compound; space group; case; lab value; functional; remark; result
orthorhombic AgCNS; Pnnm; -2% uniaxial strain along [001]; unstrained AgCNS (Pnnm): volume = 20.16 Å³/atom (diffraction); PET-MAD-S 1.6 (machine-learned potential); -; volume per atom 20.0 Å³ per atom
ZrSn2S3Se3; R3; -; -; r2SCAN+rVV10; -; average electron effective mass 0.54 m_0
Cu3PTe4; I-42m; -; -; PET-MAD-S 1.6 (machine-learned potential); -; "elastic modulus C44 31.84 GPa; VRH Poisson's ratio 0.325; polycrystalline longitudinal elastic wave velocity v_l 3.829 km s⁻¹; v_t (polycrystal) 1.951 km s⁻¹; elastic-constant Debye temperature T_D 220.8 K"
Ni9PdSn2; P4/mmm; -; -; MACE-MPA-0 (machine-learned potential); -; "modulus of rigidity (Hill average) 78.53 GPa; VRH Young's modulus 204.6 GPa; elastic modulus C11 251.2 GPa; elastic modulus C12 136.6 GPa; elastic modulus C13 138.8 GPa; elastic modulus C33 227.9 GPa"
Li2SiSO6; R3; -; -; MS2; -; average electron effective mass 0.87 m_0
V3S2Te4; P3m1; -; -; LDA; doubtful: it includes the strain energy of another functional's geometry; E_form -0.48 eV atom⁻¹
antiperovskite Ba3SnO; Pm-3m; pressure: 6 GPa; Ba3SnO (Pm-3m) at ambient pressure: volume = 32.34 Å³/atom (diffraction); N12; -; volume per atom 28.1 Å³ per atom
Nb2Au4Cd3; P-3m1; -; -; SOGGA; -; volume per atom 17.8 Å³ per atom
Sc3CuO; P4/mbm; -; -; r²SCAN; -; "R(589 nm) 48.15 %; refractive index at a wavelength of 589 nm 2.494; optical extinction coefficient at a wavelength of 589 nm 2.652; refractive index at a wavelength of 193 nm 1.124; optical extinction coefficient at a wavelength of 193 nm 1.704"
Sc4CSeS2; P-1; +1.2% biaxial strain in the (001) plane; -; r²SCAN; -; "d_max from C to its first coordination shell 2.417 angstrom; out-of-plane strain normal to (001) -0.774 %"
KTlAu2I4; I222; -3.6% biaxial strain in the (010) plane, other dimensions held; -; HSE06; -; theoretical energy band gap 3.37 eV
TiMo2VTe8; Pmm2; -; -; rev-vdW-DF2; -; volume per atom 25.4 Å³ per atom
In4Cd3; R-3m; pressure: 3 GPa; -; PBEsol; doubtful; electronic density of states near the Fermi level (within about 0.2 eV) 0.397 states/eV per atom
SrCO3 (strontium carbonate); R32; -; -; r²SCAN; -; theoretical energy band gap 5.17 eV
BaSr4Y4; I4/mmm; -; -; WC; -; electronic density of states near the Fermi level (within about 0.2 eV) 1.733 states/eV per atom
Pd3Bi2Se2; C2/m; uniaxial [001] strain of +0.75%; -; r²SCAN; -; "electronic density of states near the Fermi level (within about 0.4 eV) 0.307 states/eV per atom; energy difference ΔE with respect to the unstrained lattice 0.217 meV per atom; tension-positive uniaxial stress 0.391 GPa"
Mg2MoO5; Cmcm; pressure: 15 GPa; -; BEEF-vdW; -; 50th-percentile optical transition energy 4.890 eV
Ti2CrCoPt2Al2; P-4m2; -; -; PBEsol; -; magnetic moment per atom 0.11 μB/atom
CoOF; P41212; spins up-up-down-down; -; LDA; doubtful; ΔE with respect to the parallel-spin start 20.61 meV per Co atom
IrSi; P63/mmc; -; -; PBEsol; -; elastic-constant Debye temperature T_D 346.2 K
Sr2Hg2InGa5; C2; -; -; BLYP; -; electronic density of states near the Fermi level (within about 0.2 eV) 0.358 states/eV per atom
Mg2InAl2; P2/m; -; -; AM05; doubtful; electronic density of states near the Fermi level (within about 0.2 eV) 0.377 states/eV per atom
CrNbO3; R-3c; -; -; r²SCAN; -; "density 5.516 g/cm3; average nearest-neighbor distance 2.037 angstrom; a-axis length 5.327 angstrom; cell length c 14.18 angstrom; mean distance between the niobium site and the 6 closest atoms 2.033 angstrom"
Pd5NiSi6; C2/m; -; -; PBEsol; -; E_form -0.34 eV atom⁻¹
Y3Rh2Pt; P4/mmm; -; -; PET-OMAD-S (machine-learned potential); -; "modulus of rigidity (Hill average) 34.16 GPa; VRH Young's modulus 92.99 GPa; elastic modulus C11 148.9 GPa; elastic modulus C12 93.00 GPa; elastic modulus C13 92.35 GPa; elastic modulus C33 149.8 GPa"
Ta3Mo5; R32; -; -; EAM (force field); -; minimum optical phonon frequency ω_min at the Γ point (imaginary modes negative) 86.21 cm⁻¹
Nb5Ag2; I4/mmm; (110) in-plane biaxial strain of +1.2%; -; PET-OMat-S (machine-learned potential); -; "energy difference ΔE with respect to the unstrained lattice 2.375 meV per atom; mean in-plane stress σ_∥ (positive = tensile) 1.716 GPa"
HfTa2Ge2; P4/mbm; -1% uniaxial strain along [110]; -; PBEsol; -; "electronic density of states near the Fermi level (within about 0.2 eV) 0.263 states/eV per atom; energy difference ΔE with respect to the unstrained lattice 1.325 meV per atom; tension-positive uniaxial stress -2.538 GPa"
Ca3Mg2Cu2As4; P-3m1; -; -; r²SCAN; -; E_form -1.03 eV atom⁻¹
LiRuSi2O6; R3; -; -; SOGGA; -; magnetic moment per atom 0.10 μB/atom
Hf3Co2Ag3; P-62m; -; -; SevenNet-0 (machine-learned potential); -; volume per atom 17.5 Å³ per atom
MnCo4Fe4; I4/mmm; -; -; r²SCAN; doubtful: it relaxed to a cell whose proportions differ from the given one's by over 8%; theoretical energy band gap 0.00 eV